Computed values

rev-vdW-DF2 gives AsSCl (space group P3m1, trigonal) a frequency of the lowest Γ-point optical mode (negative values denote imaginary frequencies) of 105.5 1/cm, a κ$_{l}$,avg (300 K) of 2.753 W m-1 K-1, an in-plane (⊥ c) lattice thermal conductivity at 300 K of 3.509 W m-1 K-1 and an orientation-averaged phonon thermal conductivity at 300 K for isotopically pure material of 2.764 W m-1 K-1.

HSE gives LaMo$_{5}$ (space group P4/mmm, tetragonal) a computed bandgap energy of 0.00 eV.

PET-OMat-S (machine-learned potential) gives TaWZr$_{2}$C$_{4}$ (space group P2/m, monoclinic) a bulk elastic modulus of 270 GPa.

TASK gives NiSiO$_{3}$ (space group R-3, rhombohedral) (-2.25% uniaxial strain parallel to [0001]) a magnetic moment of 0.40 μB per atom.

r²SCAN predicts that anti-ThCr2Si2-type Gd$_{2}$BiO$_{2}$ (-2% isotropic strain within the (001) plane) has a magnetic moment of 2.80 μB per atom.

r²SCAN gives HfCo$_{2}$Ga (space group Fm-3m, cubic) (-3% [111] uniaxial strain, lateral dimensions fixed) a magnetic moment of 0.26 μB per atom. In the lab, unstrained HfCo2Ga (Fm-3m) shows a saturation moment per atom of 0.15 μB.

GGA-PBEsol gives Bi2Se3 (space group R-3c) a frequency of the lowest Γ-point optical mode (negative values denote imaginary frequencies) of 28.76 1/cm.

GGA-PBEsol gives Pb$_{5}$ZnSe$_{6}$ (space group C2/m, monoclinic) a polycrystalline shear modulus in the Voigt-Reuss-Hill approximation of 19.48 GPa, a Hill Young's modulus E$_{H}$ of 51.92 GPa, a Voigt-Reuss-Hill Poisson ratio ν$_{VRH}$ of 0.333, a speed of sound (longitudinal, polycrystalline) of 3.084 km/s and a polycrystalline shear wave velocity of 1.545 km/s.